Benchmark for Si-I

Band gap. Calculations give 1.91 eV with PBE0, 0.78 eV with r2SCAN, 0.49 eV with WC, 1.87 eV with PBEsol0, 1.33 eV with G0W0 from r²SCAN, on the r²SCAN structure, 1.17 eV with HSE06, 1.18 eV with GW (G0W0 from LDA), 1.60 eV with HLE17, on the r²SCAN structure, 0.47 eV with PBEsol, 1.10 eV with GW (G0W0 from PBE), 1.26 eV with mBJ, 1.33 eV with GW (G0W0 from r²SCAN), 0.61 eV with PBE and 0.48 eV with LDA. Experiment gives 1.17 eV (diamond cubic, 0 K, photoluminescence).

Longitudinal speed of sound. Calculations give 9.044 km/s with r2SCAN, 8.7 km/s with vdW-DF3-opt2, 8.781 km/s with LDA, 8.662 km/s with revPBE, 8.694 km/s with PBE, 9.01 km/s with r²SCAN+D3, 9.03 km/s with r²SCAN+D4, 8.176 km/s with PET-OMAD-S (machine-learned potential), 7.413 km/s with CHGNet 0.3.0 (machine-learned potential), 8.748 km/s with rev-vdW-DF2, 8.869 km/s with SCC-DFTB (tight binding), 8.388 km/s with spline MEAM (force field), 8.697 km/s with PBEsol and 8.6 km/s with BLYP. Experiment gives 8433 m/s, or 8.433 km/s (diamond structure), 8430 m/s, or 8.43 km/s and 9050 m/s, or 9.05 km/s (average value).

Electronic dielectric constant. Calculations give 13.3 with PBEsol, 11.7 with r²SCAN, on the r²SCAN+D4 structure, 12.6 with BLYP, 11.3 with HSEsol, 11.2 with HSE06, 10.9 with B3LYP, 11.7 with r2SCAN, 11.1 with HSE06+D3, 11.1 with r²SCANh, 11.7 with r²SCAN+D3, 13.37 with LDA, 12.8 with RPBE, 12.99 with PBE and 10.9 with PBE0. Experiment gives 12 (diamond) and 11.8 (from refractive index extrapolated to long wavelength).